GGA-PBEsol gives Ti$_{3}$C$_{2}$Ge in P6$_{3}$/mmc, No. 194 a min. optical phonon freq. at Γ (imag. as negative) of 85.89 cm-1.
HSE06@PBE predicts that WMo$_{3}$Se$_{5}$Te$_{3}$ in P3m1, No. 156 (at 4 GPa) has a calculated E$_{g}$ (direct) of 1.453 eV.
SevenNet-0 (machine-learned potential) gives Hf$_{2}$SiNb$_{2}$N$_{5}$ in Immm, No. 71 (remark: without LO-TO splitting) a top zone-centre optical mode of 574 cm-1.
GGA-PBEsol predicts that K$_{3}$Mo$_{2}$OBr$_{10}$ in I4/mmm, No. 139 has a formation energy per atom of -1.27 eV per atom.
revPBE gives a 2D sheet of nickel oxide (NiO) a WF of 4.45 eV.
GGA-PBEsol gives ScLuO$_{3}$ in R-3c, No. 167 a directionally averaged hole effective mass (harmonic mean) of 0.813 m_0.
GGA-PBE gives wurtzite aluminum antimonide in P6$_{3}$mc, No. 186 a Debye temperature from elastic constants of 279.0 K. Experimentally, AlSb (F-43m) has a Debye temperature of 292 K (referred to 0 K).
optB88-vdW gives LiScFe2O4 in P4/mmm a calculated energy gap of 0.00 eV.
GLLB-SC gives tin dioxide (SnO$_{2}$) in P4$_{2}$/mnm, No. 136 (on the lattice of TiO2) a calculated energy gap of 5.46 eV. As measured, unstrained SnO2 (rutile, P42/mnm) has a band gap of 3.8 eV (powder, UV-vis-NIR diffuse reflectance).
r²SCAN gives In$_{4}$AlPAs$_{4}$ in Cm, No. 8 (-2% biaxial strain in the (010) plane) a cell volume per atom of 26.0 Å³ per atom.
GGA-PBE gives PtIn$_{2}$ in Fm-3m, No. 225 (on the lattice of PtSn2) an avg. NN distance r$_{NN}$ of 2.833 angstrom and an average of the 4 shortest interatomic distances from the In site of 2.833 angstrom.
GGA-PBEsol predicts that lithium metatitanate (Li$_{2}$TiO$_{3}$) in C2/c, No. 15 (on the lattice of Li2ZrO3) has a min. optical phonon freq. at Γ (imag. as negative) of -276.6 cm-1, an average high-frequency dielectric constant of 5.346 and a directionally averaged long-wavelength refractive index of 2.312.
PET-MAD-S 1.6 (machine-learned potential) predicts that Al4PAs3 in R3m (-3% biaxial strain in the (0001) plane) has a ΔE vs. the undeformed cell of 20.71 meV atom⁻¹ and an average in-plane normal stress (+ tensile, − compressive) of -5.262 GPa.
r²SCAN predicts that MoSiC$_{2}$ in P3m1, No. 156 (-1.5% uniaxial strain along [0001]) has a ⟨ε$_{⊥}$⟩ of 0.356 %.
r²SCAN gives Cd3SSeTe in P3m1, trigonal (under biaxial strain of -1.5% in the (0001) plane) a min. optical phonon freq. at Γ (imag. as negative) of 26.00 cm-1.
HSE predicts that a 2D sheet of Co$_{2}$Cl$_{3}$Br$_{3}$ (remark: doubtful) has an E$_{vac}$ − E$_{VBM}$ of 8.01 eV.
GGA-PBEsol predicts that B$_{3}$BiAsSb in P3m1, No. 156 has a bulk modulus of 104 GPa.
GGA-PBEsol gives HfMoN2 in P-3m1 a min. optical phonon freq. at Γ (imag. as negative) of 156.8 cm-1.
DFT-LDA predicts that Li$_{2}$TaAsO$_{6}$ in R-3, No. 148 has a calculated E$_{g}$ (direct) of 3.025 eV.
PET-OMat-S (machine-learned potential) gives Pd$_{2}$Ni$_{2}$PtSi$_{3}$ in Pm, No. 6 a formation energy per atom of -0.41 eV per atom.
GGA-PBEsol gives SrNiO$_{2}$ in Cmcm, No. 63 (spins ferromagnetic) a DOS within ~0.4 eV of E$_{F}$ of 0.419 states/eV per atom, a DOS spin polarization near E$_{F}$ of -21.35 % and a maximum site-projected spin moment of 0.322 Bohr magnetons.
PBE+D3 predicts that Sr$_{2}$Zn$_{4}$TlIn in R-3m, No. 166 has a min. optical phonon freq. at Γ (imag. as negative) of 47.46 cm-1.
GGA-PBEsol predicts that LiAuF6 in R-3 (-1.6% biaxial strain in the (0001) plane) has a cell volume per atom of 12.4 Å³ per atom.
rSCAN predicts that Sc2NbVGa4Sb4 in C222 (remark: doubtful: it includes the strain energy of another functional's geometry) has a formation energy per atom of -0.26 eV per atom.